{"formula": "SrMgCuAs2", "sg": "P3m1", "xc": "MACE-MPA-0 (machine-learned potential)", "elastic stiffness coefficient c44 [GPa]": 28.55, "Poisson's ratio (Hill)": 0.277, "polycrystalline longitudinal sound velocity [km s⁻¹]": 4.249, "transverse acoustic velocity v_T in polycrystalline form [km s⁻¹]": 2.360, "θ_D^el [K]": 273.4}
{"formula": "Hf3TaSi8", "sg": "C222", "xc": "r2SCAN", "atomic volume [Å^3/atom]": 15.5}
{"formula": "CoNiO3", "sg": "R-3", "xc": "PBE", "total magnetic moment per atom [μB per atom]": 0.20}
{"formula": "CoFeNb2S2", "sg": "Pm", "xc": "PBE", "E_form [eV per atom]": -0.42}
{"formula": "cubic cadmium monosulfide", "sg": "F-43m", "xc": "r2SCAN+rVV10", "Poisson's ratio (Hill)": 0.384, "polycrystalline longitudinal sound velocity [km s⁻¹]": 4.207, "transverse acoustic velocity v_T in polycrystalline form [km s⁻¹]": 1.824, "θ_D^el [K]": 209.4, "experiment": "CdS (P63mc): longitudinal speed of sound = 4.25 km/s (single crystal, low temperature, resonant Brillouin scattering), Debye temperature = 219 K; CdS (hexagonal, P63mc): Poisson's ratio = 0.38 (293 K, polycrystal average from single-crystal data); CdS (hexagonal, class 6mm, P63mc): transverse speed of sound = 1800 m/s (piezoelectrically stiffened shear mode v4D)"}
{"formula": "CaB2SnO6", "sg": "R-3", "xc": "HSE06@PBE", "calculated band gap E_g [eV]": 5.54}
{"formula": "IrSi2VZr", "sg": "I-4m2", "case": "on the lattice of ZrVCoSi2", "xc": "PBEsol", "DOS within ~0.2 eV of E_F [states/eV per atom]": 1.060, "spin polarization near the Fermi level [%]": 30.41, "maximum spin magnetic moment on a single atom [μ_B]": 0.796}
{"formula": "GeO6Si2", "sg": "C222", "xc": "PBE", "ρ_calc [g/cm^3]": 2.785, "mean nearest-neighbour distance [Å]": 1.637, "unit-cell parameter a [Å]": 5.168, "lattice parameter b [Å]": 9.104, "c lattice constant [Å]": 5.698}
{"formula": "MnO4Ti", "sg": "Cmmm", "case": "+2.4% biaxial strain in the (100) plane", "xc": "LDA", "maximum distance from O to its first-shell neighbors [Å]": 2.029, "ε_⊥ (normal to the (100) plane) [%]": -0.937}
{"formula": "PtSnTe6W", "sg": "P3m1", "xc": "LDA", "remark": "doubtful: it includes the strain energy of another functional's geometry", "E_form [eV per atom]": -0.04}
{"formula": "Ba2PbP2", "sg": "P-4m2", "xc": "MACE-MPA-0 (machine-learned potential)", "E_form [eV per atom]": -0.60}
{"formula": "HfTiSi4", "sg": "F222", "case": "-1% uniaxial strain along [001]", "xc": "PBE", "atomic volume [Å^3/atom]": 15.2}
{"formula": "Al2LaNi", "sg": "Cmmm", "case": "+1.5% biaxial strain in the (001) plane", "xc": "PBEsol", "unit-cell parameter a [Å]": 4.334, "lattice parameter b [Å]": 17.97, "c lattice constant [Å]": 4.140, "ρ_calc [g/cm^3]": 5.182, "mean nearest-neighbour distance [Å]": 2.649, "shortest Ni–X distance (X in the first shell) [Å]": 2.434}
{"formula": "Ge3O8Si", "sg": "R-3", "case": "+2.4% biaxial strain in the (0001) plane", "xc": "PBEsol", "unit-cell parameter a [Å]": 6.680, "c lattice constant [Å]": 8.058, "ρ_calc [g/cm^3]": 5.983, "mean nearest-neighbour distance [Å]": 1.879, "shortest Ge–X distance (X in the first shell) [Å]": 1.920, "maximum distance from Ge to its first-shell neighbors [Å]": 1.985}
{"formula": "Ge2MgN4Sn", "sg": "Cm", "xc": "PBEsol", "calculated band gap E_g [eV]": 0.84}
{"formula": "CuPt-ordered InGaP2", "sg": "R3m", "case": "+1% biaxial strain in the (0001) plane", "xc": "PBE", "calculated smallest direct gap [eV]": 0.480, "experiment": "unstrained Ga0.5In0.5P (CuPt-ordered, R3m): band gap = 1.85 eV (298 K, ordered alloy, smallest gap observed)"}
{"formula": "cadmium dichloride (CdCl2)", "sg": "Fm-3m", "xc": "PBE0@PBE", "calculated smallest direct gap [eV]": 4.487, "experiment": "CdCl2 (R-3m): band gap = 6.4 eV (single crystal, near-normal-incidence reflectance)"}
{"formula": "MgZnO2", "sg": "P-3m1", "case": "-1.2% uniaxial strain along [11-20]", "xc": "r2SCAN+D3(BJ)-ATM", "m_e* [m_0]": 0.35}
{"formula": "O6Sr2TiZr", "sg": "I4/m", "xc": "PBE", "calculated band gap E_g [eV]": 2.62}
{"formula": "Zr3GeO8", "sg": "Immm", "case": "+1% uniaxial strain along [010]", "xc": "PBE", "maximum distance from Zr to its first-shell neighbors [Å]": 2.150, "mean transverse strain ε_trans [%]": -0.112}
{"formula": "cubic caesium lead bromide", "sg": "Pm-3m", "case": "-1.6% uniaxial strain along [111]", "xc": "PBE", "calculated band gap E_g [eV]": 1.49}
{"formula": "manganese bismuthide (MnBi)", "sg": "P63/mmc", "case": "at 4.5 GPa", "xc": "PBEsol", "atomic volume [Å^3/atom]": 20.4, "experiment": "MnBi (P63/mmc) at ambient pressure: volume = 24.50 Å³/atom (diffraction)"}
{"formula": "Al2NiTi", "sg": "I4/mmm", "case": "+4.5% uniaxial strain along [001]", "xc": "MACE-MPA-0 (machine-learned potential)", "remark": "without LO-TO splitting", "highest optical phonon frequency at Γ [cm⁻¹]": 332}
{"formula": "AlCHfTa", "sg": "P-3m1", "case": "-1.2% uniaxial strain along [0001]", "xc": "PBE", "unit-cell parameter a [Å]": 3.195, "c lattice constant [Å]": 13.98, "ρ_calc [g/cm^3]": 10.71, "mean nearest-neighbour distance [Å]": 2.382, "shortest Al–X distance (X in the first shell) [Å]": 2.868, "maximum distance from Al to its first-shell neighbors [Å]": 3.195}
{"formula": "NaLiClBr", "sg": "R3m", "xc": "PBE+D3(BJ)", "m_e* [m_0]": 0.39}
{"formula": "NaOH", "sg": "R3m", "case": "+2.25% shear strain between [0001] and [11-20]", "xc": "mBJ", "calculated band gap E_g [eV]": 6.93}
{"formula": "hexagonal diamond elemental silicon", "sg": "P63/mmc", "xc": "GFN1-xTB (tight binding)", "polycrystalline longitudinal sound velocity [km s⁻¹]": 8.208, "transverse acoustic velocity v_T in polycrystalline form [km s⁻¹]": 4.601, "θ_D^el [K]": 543.9, "experiment": "Si (Fd-3m): longitudinal speed of sound = 9.2 km/s, transverse speed of sound = 5.84 km/s (approximate, anisotropic), Debye temperature = 640 K (bulk value)"}
{"formula": "CGeSi2", "sg": "P3m1", "case": "+1.5% shear strain between [11-20] and [1-100]", "xc": "GFN1-xTB (tight binding)", "DOS within ~0.4 eV of E_F [states/eV per atom]": 0.112, "E_strained − E_unstrained [meV per atom]": 0.676, "shear stress [GPa]": 0.893}
{"formula": "Hg3Pb3Se8Zn2", "sg": "Cmm2", "xc": "PBEsol", "remark": "doubtful", "m_e* [m_0]": 0.29}
{"formula": "hafnium zirconate (HfZrO4)", "sg": "Pc", "case": "+2% biaxial strain in the (010) plane, other dimensions held", "xc": "PBEsol", "directional harmonic mean hole mass ⟨1/m_h*⟩⁻¹ [m_0]": 1.820, "E_strained − E_unstrained [meV per atom]": 13.65, "direction-averaged in-plane stress σ_ip (positive for tension) [GPa]": 10.10}
{"formula": "W2Mo2S7Se", "sg": "Pm", "xc": "PBE+D3(BJ)", "calculated smallest direct gap [eV]": 1.314}
{"formula": "C2CrTi", "sg": "R-3m", "case": "+0.8% biaxial strain in the (0001) plane", "xc": "PBEsol", "ε_⊥ (normal to the (0001) plane) [%]": -0.499}